Computed values

Within r2SCAN+D3(BJ), Sn substituting for Al (site 1 of 2) in GaAl4As3Sb2 (I-4m2) (1 in 20) is found to have a computed maximum gap around the Fermi energy of 0.984 eV and a computed HOMO-LUMO energy gap ΔE_HL of 0.000 eV.

Within HSE, monoclinic Au2Cs4HCl (P2/m, No. 10) is found to have a computed maximum gap around the Fermi energy of 2.884 eV and a computed HOMO-LUMO energy gap ΔE_HL of 2.884 eV.

P(As) (site 1 of 7) in monoclinic Al7InAs7Sb (Cm, No. 8) (substituted fraction x = 1/21) was studied in HSE, where its computed maximum gap around the Fermi energy equals 1.782 eV and its computed HOMO-LUMO energy gap ΔE_HL equals 1.782 eV.

V(S)⁰ (site 3 of 4) in triclinic K2B2S7 (P-1, No. 2) (supercell size: 44 atoms) was studied in r²SCAN, where its computed maximum gap around the Fermi energy equals 2.831 eV and its computed HOMO-LUMO energy gap ΔE_HL equals 2.831 eV.

Within HSE, a neutral Li vacancy in LiTiNO (Pmmn) (32-atom cell) is found to have a computed maximum gap around the Fermi energy of 2.163 eV and a computed HOMO-LUMO energy gap ΔE_HL of 0.000 eV.

Within HSE, Sb substituting for Cd (site 1 of 2) in Cd2Zn5S7 (Cm) (1 in 4) (remark: doubtful) is found to have a computed maximum gap around the Fermi energy of 1.199 eV.

Li(Zn) in monoclinic Sn2Zn2Rb3Cs (Pm, No. 6) (substituted fraction x = 1/8) was studied in r2SCAN+D3(BJ)-ATM, where its computed maximum gap around the Fermi energy equals 0.512 eV and its computed HOMO-LUMO energy gap ΔE_HL equals 0.000 eV.

Within HSE, Pb(Sn)⁰ in monoclinic SnPbSeTe (P2/m, No. 10) (supercell size: 32 atoms) (remark: doubtful: the cells may differ in a second way, such as a distortion that only some of them made, so their differences needn't come from the stated change) is found to have a computed maximum gap around the Fermi energy of 0.327 eV and a computed HOMO-LUMO energy gap ΔE_HL of 0.327 eV.

Within rev-vdW-DF2, As substituting for Se (6-fold site) in Sc2Se3 (R-3m) (1 in 21) is found to have a computed maximum gap around the Fermi energy of 0.953 eV and a computed HOMO-LUMO energy gap ΔE_HL of 0.000 eV. Experiment gives undoped Sc2Se3 (Fddd) a band gap of 2.13 eV.

Within r2SCAN+D4, monoclinic LuLa3O6 (Pm, No. 6) is found to have a computed maximum gap around the Fermi energy of 4.196 eV and a computed HOMO-LUMO energy gap ΔE_HL of 4.196 eV.

Se substituting for F in K3H2F (Immm) (1 in 5) was studied in HSE, where its computed maximum gap around the Fermi energy equals 3.526 eV, its computed HOMO-LUMO energy gap ΔE_HL equals 1.138 eV and its cell spin magnetic moment equals 1 μ_B.

Within HSE06+D3(BJ), trigonal Sn2TiZrSe8 (P3m1, No. 156) is found to have a computed maximum gap around the Fermi energy of 0.770 eV and a computed HOMO-LUMO energy gap ΔE_HL of 0.770 eV.

Within GGA-PBEsol, V(Na)⁰ in rock-salt NaCl (supercell size: 32 atoms) is found to have a computed maximum gap around the Fermi energy of 5.119 eV and a computed HOMO-LUMO energy gap ΔE_HL of 0.000 eV. Experimentally, undoped NaCl (Fm-3m) has a band gap of 8.5 eV.

CdHg3Zn2S6 (P3m1) was studied in GGA-PBEsol, where its computed maximum gap around the Fermi energy equals 0.202 eV and its computed HOMO-LUMO energy gap ΔE_HL equals 0.202 eV.

Within r²SCAN, Cd(Zn) in defect chalcopyrite zinc selenogallate (substituted fraction x = 1/5) is found to have a computed maximum gap around the Fermi energy of 2.016 eV and a computed HOMO-LUMO energy gap ΔE_HL of 2.016 eV. Experiment gives undoped ZnGa2Se4 (defect chalcopyrite, I-4) a band gap of 2.2 eV (298 K, approximate).

H(i)⁰ in trigonal Sn2Sb2Te5 (P-3m1, No. 164) (supercell size: 36 atoms) was studied in HSE, where its computed maximum gap around the Fermi energy equals 0.201 eV and its computed HOMO-LUMO energy gap ΔE_HL equals 0.000 eV.